CdSnF4 (R-3m) / DFT-LDA / G_Hill 25.83 GPa / modulus of elasticity (Hill average) 71.51 GPa
low quartz (silica) / PET-OMat-S (machine-learned potential) (remark: doubtful: the cell is unstable against strain in DFT) / G_Hill 43.70 GPa / modulus of elasticity (Hill average) 95.79 GPa / C11 90.38 GPa / C12 7.74 GPa / C13 15.87 GPa / C33 96.85 GPa; vs measured: shear modulus = 45 GPa (quartz, isotropic polycrystalline average), Young's modulus = 76 GPa (quartz, single crystal, whisker, tensile along whisker axis), C11 = 86.83 GPa (α-quartz), C12 = 7 GPa (experiment quoted from Kushibiki et al.), C13 = 12 GPa (α quartz, single crystal), C33 = 105.75 GPa (α-quartz, single crystal, constant electric field)
TlGaPAs (Pmm2) / PET-MAD-S 1.6 (machine-learned potential) / G_Hill 31.04 GPa / modulus of elasticity (Hill average) 79.54 GPa / ν_H 0.281 / longitudinal wave velocity of the polycrystalline aggregate 4.032 km s⁻¹ / transverse wave speed c_T in a polycrystalline solid 2.224 km s⁻¹ / Debye temperature from elastic constants 251.9 K
TaTiCN (P4/mmm) / PET-MAD-S 1.6 (machine-learned potential) / G_Hill 165.3 GPa / modulus of elasticity (Hill average) 412.9 GPa / C11 468.2 GPa / C12 253.1 GPa / C13 95.50 GPa / C33 637.9 GPa
Cd3B2Ge3C2 (P-6m2) / PET-OMat-S (machine-learned potential) / G_Hill 21.24 GPa / modulus of elasticity (Hill average) 58.75 GPa / C11 147.2 GPa / C12 95.02 GPa / C13 47.80 GPa / C33 106.5 GPa
cubic perovskite NbO3Sr / CHGNet 0.3.0 (machine-learned potential) / G_Hill 54.17 GPa / modulus of elasticity (Hill average) 146.1 GPa / C11 281.8 GPa / C12 100.4 GPa / C44 37.85 GPa / ν_H 0.349
AlCoNiTi (#99) / MACE-MPA-0 (machine-learned potential) / G_Hill 63.83 GPa / modulus of elasticity (Hill average) 169.7 GPa / C11 204.6 GPa / C12 156.5 GPa / C13 130.2 GPa / C33 253.6 GPa
In2Ir3LiMg2 (#115) / MACE-MPA-0 (machine-learned potential) / G_Hill 48.36 GPa / modulus of elasticity (Hill average) 128.4 GPa / C11 222.8 GPa / C12 45.71 GPa / C13 104.4 GPa / C33 164.6 GPa
Cr3Re (#123) / PET-OMat-S (machine-learned potential) / G_Hill 123.6 GPa / modulus of elasticity (Hill average) 318.6 GPa / C11 413.2 GPa / C12 175.3 GPa / C13 163.3 GPa / C33 440.5 GPa
MoN3P (#38) / PET-OMAD-S (machine-learned potential) / G_Hill 62.47 GPa / modulus of elasticity (Hill average) 169.8 GPa / ν_H 0.359 / longitudinal wave velocity of the polycrystalline aggregate 8.196 km s⁻¹ / transverse wave speed c_T in a polycrystalline solid 3.842 km s⁻¹ / Debye temperature from elastic constants 544.0 K
HgSTeZn (#156) / SevenNet-0 (machine-learned potential) / G_Hill 10.07 GPa / modulus of elasticity (Hill average) 28.00 GPa / C11 51.76 GPa / C12 37.66 GPa / C13 34.24 GPa / C33 71.94 GPa
Rb4CdAsP (R3m) / PET-OMat-S+D3(BJ) (machine-learned potential) / G_Hill 6.31 GPa / modulus of elasticity (Hill average) 16.53 GPa / C11 25.16 GPa / C12 8.94 GPa / C13 7.78 GPa / C33 31.60 GPa
SnSi7 (P-4m2), on the lattice of GeSi7 / SevenNet-0 (machine-learned potential) / G_Hill 40.66 GPa / modulus of elasticity (Hill average) 107.8 GPa / C11 166.3 GPa / C12 68.41 GPa / C13 81.57 GPa / C33 135.8 GPa
CoCuW4 (#166) / EAM (force field) (remark: doubtful: it relaxed to a cell whose proportions differ from the given one's by over 8%) / G_Hill 42.11 GPa / modulus of elasticity (Hill average) 118.2 GPa / C11 260.1 GPa / C12 175.9 GPa / C13 176.6 GPa / C33 259.0 GPa
Br12Cs4GePb3 (#229) / MACE-MPA-0 (machine-learned potential) / G_Hill 8.92 GPa / modulus of elasticity (Hill average) 23.39 GPa / C11 44.07 GPa / C12 9.02 GPa / C44 5.47 GPa / ν_H 0.312
AlAsNP (#160) / DFT-LDA / G_Hill 27.67 GPa / modulus of elasticity (Hill average) 75.74 GPa / C11 140.4 GPa / C12 122.6 GPa / C13 42.60 GPa / C33 172.8 GPa
lithium zinc phosphate (#62) / SevenNet-0 (machine-learned potential) / G_Hill 34.31 GPa / modulus of elasticity (Hill average) 91.72 GPa / ν_H 0.337 / longitudinal wave velocity of the polycrystalline aggregate 6.083 km s⁻¹ / transverse wave speed c_T in a polycrystalline solid 3.017 km s⁻¹ / Debye temperature from elastic constants 459.9 K
AlIn3PSb3 (#160) / PET-OMat-S (machine-learned potential) / G_Hill 10.95 GPa / modulus of elasticity (Hill average) 30.71 GPa / C11 74.94 GPa / C12 49.09 GPa / C13 39.18 GPa / C33 68.04 GPa
Mg4O7Zn3 (#166), R-3m atomic arrangement with 43% mixed pairs / MACE-MPA-0 (machine-learned potential) / G_Hill 79.77 GPa / modulus of elasticity (Hill average) 205.2 GPa / ΔE relative to the R3m configuration -1.572 meV per atom / ν_H 0.286 / longitudinal wave velocity of the polycrystalline aggregate 7.390 km s⁻¹ / transverse wave speed c_T in a polycrystalline solid 4.047 km s⁻¹
Ti2TaNbW4 (P2/m) / PET-OMat-S (machine-learned potential) / G_Hill 53.03 GPa / modulus of elasticity (Hill average) 146.5 GPa
Cd2MgNiO4 (#156) / SevenNet-0 (machine-learned potential) / G_Hill 20.72 GPa / modulus of elasticity (Hill average) 57.84 GPa / C11 122.8 GPa / C12 78.87 GPa / C13 80.56 GPa / C33 110.0 GPa
Nb (Im-3m) / GFN1-xTB (tight binding) / G_Hill 35.40 GPa / modulus of elasticity (Hill average) 95.01 GPa / C11 141.2 GPa / C12 79.63 GPa / C44 38.85 GPa; vs measured: shear modulus = 38.25 GPa (polycrystal, averaged literature data, extrapolated to 0 K with empirical linear temperature law), Young's modulus = 103 GPa (bcc, 298 K), C11 = 246 GPa (single crystal, 300 K), C12 = 134.5 GPa (bcc, single crystal, 300 K, adiabatic), C44 = 28.7 GPa (single crystal, 300 K)
B2 rubidium iodide, 1 GPa / MACE-MPA-0+D3(BJ) (machine-learned potential) / G_Hill 10.57 GPa / modulus of elasticity (Hill average) 26.72 GPa / enthalpy with the P63/mmc phase taken as zero -55.27 meV per atom; vs measured: RbI (Fm-3m) at ambient pressure: Young's modulus = 13 GPa (polycrystal, 298 K); RbI (rock salt, Fm-3m) at ambient pressure: shear modulus = 5.02 GPa (300 K, Hill average of measured single-crystal constants, ultrasonic pulse)
Mg2O5Zn3 (#160) / MACE-MPA-0 (machine-learned potential) / G_Hill 44.57 GPa / modulus of elasticity (Hill average) 119.5 GPa / C11 193.6 GPa / C12 107.5 GPa / C13 80.06 GPa / C33 205.5 GPa